First-principles data

- alpha-cristobalite GeO$_{2}$, Ni-for-Ge substitution, 1 in 8: HSE06 calculated largest gap near E$_{F}$ 1.656 eV, calculated electronic gap between occupied and empty levels 1.656 eV, M$_{tot}$ per cell 4 Bohr magnetons, largest local magnetic moment (spin contribution) 2.203 Bohr magnetons; vs experimental value: undoped GeO2 (rutile, P42/mnm): band gap 4.68 eV (10 K, optical absorption)
- Ba3LaRu2O9 (P63/mmc), N substituting for O (6-fold site), 1 in 18: PBEsol0 (remark: doubtful) calculated largest gap near E$_{F}$ 1.613 eV, calculated electronic gap between occupied and empty levels 1.613 eV
- monoclinic rubidium gold chloride (RbAuCl$_{4}$) (C2/c), S-for-Cl substitution (4-fold site), 1 in 24: TM calculated largest gap near E$_{F}$ 0.953 eV, calculated electronic gap between occupied and empty levels 0.953 eV; vs experimental value: undoped RbAuCl4 (layered ABX4 type, monoclinic, C2/c): optical gap 2.37 eV (powder absorption spectroscopy)
- Hf3S4Se2 (P31m), neutral S-on-Se antisite, 27-atom cell: rVV10 calculated largest gap near E$_{F}$ 0.859 eV, calculated electronic gap between occupied and empty levels 0.859 eV
- C40 MoSi$_{2}$, Sn-for-Si substitution, 5.56% Sn: HISS calculated largest gap near E$_{F}$ 0.581 eV, calculated electronic gap between occupied and empty levels 0.581 eV
- orthorhombic magnesium vanadium oxide (Mg$_{3}$VO$_{4}$) (Cmmm), Cr-for-vanadium substitution, 1 in 4: RS-DDH calculated largest gap near E$_{F}$ 3.260 eV, calculated electronic gap between occupied and empty levels 3.260 eV, M$_{tot}$ per cell 1 Bohr magnetons, largest local magnetic moment (spin contribution) 3.339 Bohr magnetons
- BaSb2B2O7 (R32): DSH calculated largest gap near E$_{F}$ 4.497 eV, calculated electronic gap between occupied and empty levels 4.497 eV
- rhombohedral RbTlS$_{2}$O$_{8}$ (R32), vanadium-for-S substitution, 1 in 8: DD-RSH-CAM (remark: doubtful: the run may have ended in a false, metastable or unconverged electronic or spin state) calculated largest gap near E$_{F}$ 4.397 eV, calculated electronic gap between occupied and empty levels 0.000 eV, largest local magnetic moment (spin contribution) 0.647 Bohr magnetons